Simulation summary

BLYP+U predicts that tetragonal HfTiN<sub>2</sub>O in #107 (+1.6% biaxial strain in the (110) plane, other dimensions held) has a lowest zone-center optical phonon frequency (negative if imaginary) of 162.8 cm^-1, an average high-frequency dielectric constant of 6.497 and a static refractive index n(0) averaged over directions of 2.549.
In experiments on unstrained SrSe (Fm-3m), the volume is 30.23 Å³/atom (diffraction). r2SCAN predicts that rock-salt SrSe in Fm-3m (-3.6% biaxial strain in the (001) plane) has an average volume per atom of 29.1 Å3/atom.
Measurements on NiB (Cmcm) find a volume of 8.02 Å³/atom (diffraction). LDA gives CrB-type nickel monoboride an average volume per atom of 7.7 Å3/atom.
PET-OMat-S (machine-learned potential) gives In4BPAs4 in Imm2 a lowest zone-center optical phonon frequency (negative if imaginary) of -152.4 cm^-1.